First-principles data

We ran r2SCAN on PrCu2Sn2 [P4/nmm, #129] and found that its volume per atom is 21.1 Å³ per atom.
We ran r2SCAN on Y4C5 [Pbam] and found that its volume per atom is 16.1 Å³ per atom.
We ran r2SCAN on Ti4CO5 [C2/m, #12] and found that its volume per atom is 10.8 Å³ per atom.
When hexagonal VSi2 is calculated with r2SCAN, the volume per atom is 12.5 Å³ per atom. When it is measured, the volume is 12.82 Å³/atom (diffraction).